First-principles data

- NdVO3 (Pm-3m), at 1.5 GPa: MACE-MPA-0 (machine-learned potential) volume per atom 12.1 A^3/atom; vs measured: NdVO3 (Pm-3m) at ambient pressure: volume = 11.77 Å³/atom (diffraction)
- rock-salt PbTe (Fm-3m): vdW-DF-cx calculated E<sub>gap</sub> 0.82 eV; vs measured: band gap = 0.19 eV (rock salt, 4 K, earlier experiment)
- CaH<sub>2</sub> (No. 225): DFT (PBEsol) lowest optical-branch frequency at the BZ center (negative for an imaginary mode) 695.4 cm-1
- ordered AlP<sub>0.5</sub>As<sub>0.5</sub> (No. 160): DFT (PBEsol) θ<sub>D</sub> from the mean sound velocity 442.8 K
- Cd<sub>3</sub>Ge<sub>2</sub>MgO<sub>6</sub> (No. 99): LAK (remark: doubtful: it includes the strain energy of another functional's geometry) formation energy -1.14 eV/atom
- GaAlN2 (P3m1), +0.5% biaxial strain in the (10-10) plane: DFT (PBEsol) cell parameter along the c axis 15.35 Å, density 4.710 g cm⁻³, mean nearest-neighbour distance 1.916 Å, minimum first-shell coordination distance d<sub>min</sub> of N 1.903 Å, maximum distance from N to its first-shell neighbors 1.970 Å, lattice strain Δd/d<sub>0</sub> of the (10-10) planes -0.317 %
- In8TeSSe6 (Cm), +1.6% biaxial strain in the (100) plane, other dimensions held: r²SCAN+D3(BJ) mean nearest-neighbour distance 2.652 Å, minimum first-shell coordination distance d<sub>min</sub> of In 2.566 Å, maximum distance from In to its first-shell neighbors 2.818 Å
- LiPt<sub>7</sub> (No. 225): DFT (PBEsol) Poisson's ratio (Voigt–Reuss–Hill average) 0.335, longitudinal wave speed c<sub>L</sub> in a polycrystal 4.418 km/s, S-wave velocity of the polycrystalline material 2.199 km/s, θ<sub>D</sub> from the mean sound velocity 301.1 K
- 1T-HfS2 (P-3m1), +1.5% biaxial strain in the (0001) plane: hybrid DFT (HSE06) calculated E<sub>gap</sub> 1.84 eV; vs measured: unstrained HfS2 (P-3m1): band gap = 2.0 eV (indirect)
- ordered In<sub>0.5</sub>Ga<sub>0.5</sub>O (No. 160): DFT (PBEsol) average DOS within approximately ±0.2 eV of the Fermi level 0.118 states/eV per atom
- Fe<sub>3</sub>Co<sub>2</sub>Ni (No. 123): DFT (r2SCAN) (remark: doubtful: it includes the strain energy of another functional's geometry) formation energy -0.09 eV/atom
- W<sub>2</sub>N (No. 162): DFT (PBEsol) volume per atom 12.1 A^3/atom
- Ni<sub>3</sub>Zn<sub>3</sub>Ge<sub>2</sub> (No. 25): DFT (r2SCAN) maximum distance from Ni to its first-shell neighbors 2.747 Å
- CoFe (No. 38), +1.2% equibiaxial strain in (100): DFT (PBEsol) a 3.924 Å, unit cell dimension b 2.819 Å, cell parameter along the c axis 11.99 Å, density 8.625 g cm⁻³, mean nearest-neighbour distance 2.416 Å, minimum first-shell coordination distance d<sub>min</sub> of Co 2.416 Å; vs measured: unstrained CoFe (wairauite, Pm-3m): density = 8.2 g/cm³
- Pb<sub>5</sub>C<sub>4</sub>Ge (No. 160): DFT-LDA formation energy 1.28 eV/atom
- Mg<sub>2</sub>AgZn (No. 225): DFT (r2SCAN) B<sub>0</sub> 64 GPa
- TaCu<sub>5</sub> (No. 167): DFT (r2SCAN) volume per atom 12.7 A^3/atom
- ZrSi<sub>5</sub>N<sub>8</sub> (No. 6): GFN1-xTB (tight binding) (remark: without LO-TO splitting) highest phonon wavenumber at q = 0 (without LO–TO splitting) 948 cm-1
- Sc<sub>2</sub>InN<sub>3</sub> (No. 164), -1.2% equibiaxial strain in (0001): PET-MAD-S 1.6 (machine-learned potential) volume per atom 11.5 A^3/atom
- CoPt<sub>2</sub>Ni (No. 47), +3% equibiaxial strain in (100): DFT (PBEsol) a 2.620 Å, unit cell dimension b 3.729 Å, cell parameter along the c axis 5.496 Å, density 15.71 g cm⁻³, mean nearest-neighbour distance 2.620 Å, minimum first-shell coordination distance d<sub>min</sub> of Ni 2.620 Å
- InAlAsSb (No. 25): DFT (PBEsol) (remark: doubtful: it includes the strain energy of another functional's geometry) formation energy -0.17 eV/atom
- Gd<sub>6</sub>Ni<sub>16</sub>Ge<sub>7</sub> (No. 225): PBE+U formation energy -0.52 eV/atom
- LaScSn (No. 139): DFT (PBE) average DOS within approximately ±0.2 eV of the Fermi level 1.478 states/eV per atom
- LaTaO<sub>4</sub> (No. 36), +1.2% equibiaxial strain in (001): DFT (PBEsol) maximum distance from Ta to its first-shell neighbors 2.059 Å, lattice strain Δd/d<sub>0</sub> of the (001) planes -1.136 %